DFT results

HSE06+D3(BJ) predicts that HfWS4 (P-6m2) (with the lattice vectors of WMoS4) has a density of states within about 0.2 eV of the Fermi level of 0.117 states/eV per atom.

MS-B86bl predicts that ZnIrCu2 (P4/mmm) has a density of states within about 0.2 eV of the Fermi level of 0.485 states/eV per atom and a mean Fermi velocity of 5.085 10⁵ m/s.

vdW-DF3-opt1 gives Mo2V5 (I4/mmm) (pressurized to 2.5 GPa) a density of states within about 0.2 eV of the Fermi level of 1.157 states/eV per atom.

DFT-LDA predicts that half-Heusler CoMnTe (+3% strain along [111], no Poisson relaxation) has a density of states within about 0.2 eV of the Fermi level of 0.500 states/eV per atom, a mean Fermi velocity of 3.826 10⁵ m/s, a spin polarisation near the Fermi level of 99.88 % and a largest spin moment on one atom of 3.387 μB.

r2SCAN+rVV10 gives B19 PtTi (Pmma) (under +2.25% shear between [100] and [010]) a density of states within about 0.2 eV of the Fermi level of 0.855 states/eV per atom, a mean Fermi velocity of 3.721 10⁵ m/s, an energy relative to the unstrained cell of 1.787 meV/atom and a shear stress of 1.651 GPa.

r2SCAN+SOC predicts that L12 Fe3Pt (Pm-3m) has a density of states within about 0.2 eV of the Fermi level of 0.968 states/eV per atom, a largest spin moment on one atom of 3.058 μB and a largest orbital moment on one atom, in size of 0.086 μB. Experiment gives Fe3Pt (Pm-3m) an ordered moment of 2.7 μB (for Fe).

TPSS gives GeSi5C2 (Amm2) (at 4.5 GPa) a density of states within about 0.2 eV of the Fermi level of 0.142 states/eV per atom.

AM05 gives TiNiCo5 (P4/mmm) (on the lattice of TiNiPt5) (remark: doubtful) a density of states within about 0.2 eV of the Fermi level of 1.733 states/eV per atom, a spin polarisation near the Fermi level of -83.13 % and a largest spin moment on one atom of 1.679 μB.